* Mn2IrCo2PdGa2 in Fmm2: DFT-r2SCAN mean atomic volume 13.2 Å³/atom
* VInCd₂As₄ in I4̄, (001)-plane biaxial strain: +0.75%: DFT-PBEsol mean atomic volume 25.9 Å³/atom
* Bi₂Ba₂O₇ in C2/m, (010)-plane biaxial strain: -1.2%: DFT-r2SCAN mean atomic volume 21.5 Å³/atom
* Mo₃Ge in P6₃/mmc: DFT-PBEsol mean atomic volume 15.0 Å³/atom
* Al₃In₂AsP₄ in R3m: optB88-vdW mean atomic volume 23.8 Å³/atom
* Pb₂Rb₂PAs in P3m1: PET-MAD-S 1.6 (machine-learned potential) mean atomic volume 34.4 Å³/atom
* SbGa3N2P2 in P3m1: MACE-MPA-0 (machine-learned potential) mean atomic volume 16.7 Å³/atom
* pseudowollastonite-type SrSiO₃, +1.2% uniaxial strain parallel to [010]: PET-OMat-S (machine-learned potential) mean atomic volume 15.5 Å³/atom [expt.: unstrained SrSiO3 (C2/c): volume = 14.87 Å³/atom (293 K, diffraction)]
* GaAlAu₄Y₆ in Cmmm: DFT-PBEsol mean atomic volume 22.4 Å³/atom
* Co₄Ir₃ in R3m, +2% uniaxial strain parallel to [11̄00]: DFT-PBEsol mean atomic volume 12.4 Å³/atom
* CuGeP2 in I-42d: DFT-PBEsol mean atomic volume 18.4 Å³/atom
* Li₃Zr₂Hf in I4/mmm: DFT-r2SCAN mean atomic volume 18.7 Å³/atom
* Sr₂NF in Fd3̄m: DFT-PBEsol mean atomic volume 18.5 Å³/atom
* Ta2W2Ir in I4/mmm: DFT-PBEsol mean atomic volume 16.1 Å³/atom
* NaKRbSb in P3̄m1: SCAN mean atomic volume 39.2 Å³/atom
* TaTi2S2Se4 in Cm, -0.5% biaxial strain in the (001) plane: rVV10 mean atomic volume 21.6 Å³/atom
* Mn₂Cu₂NiO₆ in R3: PET-OMat-S+D3(BJ) (machine-learned potential) mean atomic volume 10.1 Å³/atom
* Nb₂FeS₆ in Cm, +0.8% uniaxial strain parallel to [010]: rVV10 mean atomic volume 18.8 Å³/atom
* V4Pd5Pt3 in C2, +3% biaxial strain in the (001) plane: DFT-r2SCAN mean atomic volume 14.6 Å³/atom
* C₂H₁₄F₄O₅SeZr in P1̄: HSE06+D3(BJ) mean atomic volume 9.6 Å³/atom
* ordered RuGe₀.₅Si₀.₅ in P2₁: vdW-DF3-opt1 mean atomic volume 13.7 Å³/atom
* TaRbCl₆ in Cmme, at 2.5 GPa: rVV10 mean atomic volume 25.2 Å³/atom
* MoZr2TiN2 in Amm2: DFT-r2SCAN mean atomic volume 14.1 Å³/atom
* Ge-III, (001)-plane biaxial strain: +1%: MACE-MPA-0 (machine-learned potential) mean atomic volume 22.2 Å³/atom [expt.: unstrained Ge (P43212): volume = 20.45 Å³/atom (diffraction)]